Computed values

DFT-PBEsol predicts that CaTaO3 [Pm-3m, cubic] has a lattice constant a of 3.988 Å, a density of 7.042 g/cm³, a mean distance to the nearest neighbour of 2.159 Å and a mean distance from Ca to its 12 nearest neighbours of 2.820 Å.
PBE+D3(BJ) gives rhombohedral tungsten disulfide a lattice constant a of 3.157 Å and a lattice constant c of 18.13 Å. Experimentally, it has a = 3.162, c = 18.5 Å (rhombohedral).
DFT-PBEsol predicts that Mg7Al [P-6m2, hexagonal] has a lattice constant a of 6.247 Å and a lattice constant c of 5.102 Å.
DFT-PBEsol gives a Bi substitutional on Hf (site 1 of 2) in Hf2GeSiO8 [I-4, tetragonal] (site fraction 1/4) a lattice constant a of 4.820 Å, a lattice constant c of 10.60 Å, a mean distance from the doped site to its 8 nearest neighbours of 2.316 Å and a change in volume per atom of 3.664 %.
PBE+D3(BJ) gives a Lu substitutional on Hf in 1T-hafnium disulfide [P-3m1, trigonal] ((0001)-oriented, in-plane biaxial strain of +3%, 1 of 9 sites doped) a lattice constant a of 3.706 Å, a lattice constant c of 5.629 Å, a mean distance from the doped site to its 6 nearest neighbours of 2.656 Å and a change in volume per atom of -1.750 %.
DFT-PBEsol gives a Cl substitutional on O (site 2 of 3) in HfTi3O8 [C222, orthorhombic] (site fraction 1/24) a lattice constant a of 5.485 Å, a lattice constant b of 9.721 Å, a lattice constant c of 5.496 Å, a mean distance from the doped site to its 3 nearest neighbours of 2.429 Å and a change in volume per atom of 2.083 %.
DFT-PBE gives Nb4CNS2 [P-3m1, trigonal] a lattice constant a of 3.321 Å, a lattice constant c of 11.50 Å, a density of 6.982 g/cm³, a mean distance to the nearest neighbour of 2.305 Å and a shortest distance between two atoms of 2.186 Å.
DFT-PBE gives a Se substitutional on P in SrHgPBr [Pmm2, orthorhombic] (site fraction 1/8) a lattice constant a of 4.590 Å, a lattice constant b of 6.074 Å, a lattice constant c of 4.574 Å, a mean distance from the doped site to its 2 nearest neighbours of 2.706 Å and a change in volume per atom of -0.162 %.
DFT-PBEsol predicts that CuScSe2 [I-42d, tetragonal] has a lattice constant a of 5.672 Å, a lattice constant c of 11.74 Å, a density of 4.684 g/cm³, a mean distance to the nearest neighbour of 2.451 Å and a shortest distance between two atoms of 2.414 Å. Experiment gives CuScSe2 (trigonal, P-3) a density of 5.39 g/cm³ (X-ray).
DFT-PBEsol predicts that a Fe substitutional on Co (next to 9 Co and 3 Pd) in Co5Pd [R32, rhombohedral] (site fraction 1/20) has a lattice constant a of 4.370 Å, a lattice constant c of 12.19 Å, a mean distance from the doped site to its 12 nearest neighbours of 2.516 Å and a change in volume per atom of 0.415 %.
DFT-PBEsol gives Fe substituting for Cu in TiCuAl4 [Cmmm] (1 in 4) a lattice constant a of 8.907 Å, a lattice constant b of 11.06 Å, a lattice constant c of 4.313 Å, a mean distance from the doped site to its 10 nearest neighbours of 2.563 Å and a change in volume per atom of -1.228 %.
DFT (LDA) gives a Sb substitutional on Bi in manganese bismuth (MnBi) [P63/mmc, hexagonal] (x_Sb = 6.25%) a lattice constant a of 4.125 Å, a lattice constant c of 5.468 Å, a mean distance from the doped site to its 6 nearest neighbours of 2.668 Å and a change in volume per atom of -1.044 %.
DFT-PBEsol predicts that boron nitride (BN) [F-43m, cubic] has a lattice constant a of 3.607 Å, a density of 3.511 g/cm³, a mean distance to the nearest neighbour of 1.562 Å and a shortest distance between two atoms of 1.562 Å. In the lab, it shows a = 3.616 Å (cubic, 300 K) and a density of 3.48 g/cm³ (cubic, theoretical full density).
DFT-PBEsol predicts that a Sb substitutional on Ge (10-fold site) in alpha-molybdenum digermanide (x_Sb = 6.25%) has a lattice constant a of 6.395 Å, a lattice constant b of 3.455 Å, a lattice constant c of 8.559 Å, a mean distance from the doped site to its 10 nearest neighbours of 2.843 Å and a change in volume per atom of 1.823 %.
DFT-PBE predicts that ZrTiNbN3 [Imm2] has a lattice constant a of 3.120 Å, a lattice constant b of 4.431 Å, a lattice constant c of 9.432 Å, a density of 6.979 g/cm³, a mean distance to the nearest neighbour of 2.178 Å and a shortest distance between two atoms of 2.128 Å.
DFT-PBEsol gives RuMo3Si8 [Cmmm, orthorhombic] a lattice constant a of 6.838 Å, a lattice constant b of 14.81 Å, a lattice constant c of 3.537 Å, a density of 5.690 g/cm³, a mean distance to the nearest neighbour of 2.481 Å and a mean distance from Mo to its 8 nearest neighbours of 2.552 Å.
DFT-PBEsol predicts that a Li substitutional on Ni (site 2 of 3) in Ni3CuAl4 [P4/mmm, tetragonal] (site fraction 1/12) has a lattice constant a of 4.082 Å, a lattice constant c of 5.809 Å, a mean distance from the doped site to its 8 nearest neighbours of 2.575 Å and a change in volume per atom of 0.930 %.
DFT-r2SCAN predicts that an As substitutional on Ge in A15 niobium-germanium [Pm-3n, cubic] (site fraction 1/8) has a lattice constant a of 5.142 Å, a mean distance from the doped site to its 12 nearest neighbours of 2.867 Å and a change in volume per atom of -0.147 %.
DFT-PBE gives ilmenite-type zinc metastannate a lattice constant a of 5.378 Å, a lattice constant c of 14.29 Å, a density of 6.458 g/cm³, a mean distance to the nearest neighbour of 2.058 Å and a shortest distance between two atoms of 2.055 Å. As measured, it has a = 5.284, c = 14.091 Å (powder, X-ray diffraction).
DFT-r2SCAN predicts that a Ge substitutional on As in GaAlAsSb [Pmm2, orthorhombic] (site fraction 1/8) has a lattice constant a of 4.181 Å, a lattice constant b of 4.179 Å, a lattice constant c of 5.934 Å, a mean distance from the doped site to its 4 nearest neighbours of 2.468 Å and a change in volume per atom of 0.083 %.
DFT-PBE predicts that BaCr2As2 [I4/mmm, tetragonal] has a lattice constant a of 3.967 Å and a lattice constant c of 13.73 Å. As measured, BaCr2As2 (I4/mmm) has a = 3.968, c = 13.632 Å (tetragonal ThCr2Si2 type, 300 K, X-ray diffraction).
DFT-r2SCAN gives α-PbO2-type titanium dioxide a lattice constant a of 4.549 Å, a lattice constant b of 5.515 Å and a lattice constant c of 4.909 Å. In experiments on it, a = 4.531, b = 5.501, c = 4.906 Å (powder, on the paper's own axes).
DFT-PBE predicts that an As substitutional on Ge in GeSi2 [P-3m1, trigonal] (site fraction 1/8) has a lattice constant a of 3.937 Å, a lattice constant c of 9.610 Å, a mean distance from the doped site to its 4 nearest neighbours of 2.476 Å and a change in volume per atom of -0.196 %.
DFT-PBE gives a P substitutional on C in Hf3CN2 [P-3m1, trigonal] (site fraction 1/4) a lattice constant a of 3.281 Å, a lattice constant c of 7.986 Å, a mean distance from the doped site to its 6 nearest neighbours of 2.438 Å and a change in volume per atom of 3.598 %.